compound  space group  case  theory  remark  result  measured
Hf2TiNbAl2  P-4m2  -  r2SCAN  -  density 8.11 g/cm³; energy above competing phases 102 meV/atom; cohesive energy 5.43 eV/atom; states at Fermi level 0.88 per eV per atom  -
AlPtSc2  P4/mmm, #123  -  r2SCAN  -  bulk modulus 109 GPa  -
TaN  P-6  -  r2SCAN  -  energy of formation -1.33 eV/atom  TaN (B35 type, P6/mmm): formation enthalpy -59 kcal/mol (298 K)
Cu3PdP4O14  P-1, #2  -  r2SCAN+rVV10  -  bulk modulus 62 GPa  -
BaCuC2  P4/mmm  -  the learned potential PET-MAD, at its own relaxed structure and not DFT's  -  volume in a learned potential, at its own relaxed structure 21.49 Å³ per atom; formation energy in a learned potential, at its own relaxed structures -0.042 eV per atom; energy above rivals in a learned potential, at its own relaxed structures 84 meV per atom  -
LiNiN  Pmc21  -  r2SCAN  -  volume 12.7 Å³/atom  -
VTi2O6  P2_1, #4  -  r2SCAN+U  -  volume 10.3 Å³/atom  -
Al2PdBaO5  P2_1/c, #14  -  r2SCAN  -  volume 15.5 Å³/atom  -
Mn2SiO5  I4_1/a, #88  -  r2SCAN  -  volume 11.0 Å³/atom  -
PtInSi2  P21/c  -  r2SCAN  -  volume 18.8 Å³/atom  -
NbOF  Pmmm, #47  -  r2SCAN  -  energy of formation -2.72 eV/atom  -
TiAl3-type Pt3Ta  -  -  r2SCAN  -  centre of the filled Pt d states -3.99 eV  -
ditungsten pentoxide  P2/m, #10  -  r2SCAN+U  -  volume 13.4 Å³/atom  -
WIn2O3  P2_1/c, #14  -  HSE06  -  volume 17.3 Å³/atom  -
SnAlCuGeAs4  I-4, #82  without spin polarization  r2SCAN  -  energy of formation -0.21 eV/atom  -
ordered Zr0.5Ti0.5N  P4/mmm, #123  -  r2SCAN  -  shear modulus 172 GPa; Young's modulus 427 GPa  -
Mn(O2)(SO4)·7H2O  P-1, #2  -  r2SCAN+U+rVV10  -  largest atomic moment 2.45 μB; magnetisation 0.00 T; lead of parallel spins over the best other order -54 meV per magnetic atom  -
Sr6Ge  P21/c  -  r2SCAN  -  energy of formation -0.27 eV/atom  -
Be5Zn7Si6O24  P1, #1  -  HSE06  -  calculated band gap 5.65 eV  -
SnFeNiMgSe4  Pc, #7  -  r2SCAN+rVV10  -  density 5.51 g/cm³; energy above competing phases 119 meV/atom; cohesive energy 3.80 eV/atom; states at Fermi level 0.26 per eV per atom  -
SnTiSi  P2_1, #4  -  r2SCAN  -  volume 21.6 Å³/atom  -
LiFe5O8  P4332  -  r2SCAN+U  -  volume 10.4 Å³/atom  volume 10.28 Å³/atom (diffraction)
Ti6Pt2CN  R-3  -  the RPA on formation and cohesion (on r2SCAN's orbitals)  from hcp Ti  formation energy by the RPA -1.05 eV per atom  -
NbAl12  Im-3  -  r2SCAN  -  shear modulus 27 GPa; Young's modulus 74 GPa  -
Nb10V14GaSn7H2  Pmmm  (101) surface  r2SCAN  -  surface energy 1.95 J/m2  -
Sc2BiF3  C2/m, #12  -  r2SCAN+rVV10  -  net moment 0.00 μB/atom  -
CoNi2B3  Cmcm  -  r2SCAN  -  net moment 0.00 μB/atom  -
Fe3Sb2  P63/mmc  -  r2SCAN+rVV10  -  largest atomic moment 2.75 μB; magnetisation 1.11 T; size of the spin polarisation at Fermi level 63 %; lead of parallel spins over the best other order 18 meV per magnetic atom  -
U2BaCs2O7  I4/mmm, #139  -  r2SCAN+U  -  bulk modulus 68 GPa  -
MoLa3S6  Pnnm, #58  -  r2SCAN+rVV10  -  energy of formation -2.07 eV/atom  -
RbSc3In3NO2F20  Pm, #6  start: r²SCAN  GW (G₀W₀@r2SCAN)  -  calculated band gap 7.97 eV  -
ordered AlGe0.75Si0.25Se  Pm, #6  neutral vacant Se site  r2SCAN+rVV10  -  energy of a vacancy of the most electronegative element 4.08 eV; change of the net moment by a vacancy 0.00 μB  -